Calculated properties

* CuAgPdSe4 in Imma: MACE-MPA-0 (machine-learned potential) (remark: doubtful: it relaxed to a cell whose proportions differ from the given one's by over 8%) cell volume per atom 21.9 A^3/atom
* Be2CdS3 in Cc: PET-MAD-S 1.6 (machine-learned potential) cell volume per atom 17.4 A^3/atom
* In5BAs6 in Pm: DFT-r2SCAN cell volume per atom 25.8 A^3/atom
* Y2PdAg in Fm-3m: DFT-r2SCAN cell volume per atom 22.6 A^3/atom
* W12AlNb2 in I4/m: DFT-r2SCAN cell volume per atom 16.0 A^3/atom
* Pt4TiSSe9 in P3m1: r2SCAN+rVV10 cell volume per atom 21.5 A^3/atom
* pyrite-type GeN2, +1% biaxial strain in the (001) plane: DFT-r2SCAN cell volume per atom 8.7 A^3/atom
* C4N5S3 in P-1, at 2 GPa: r2SCAN+D3(BJ)-ATM cell volume per atom 12.5 A^3/atom; vs observed: C4N5S3 (P-1) at ambient pressure: volume 14.26 Å³/atom (293 K, diffraction)